Benchmark for KIn(SeO3)2 (Pnma)

Volume: calculated: DFT-r2SCAN 15.54 Å³/atom | lab: 15.22 Å³/atom (200 K, diffraction)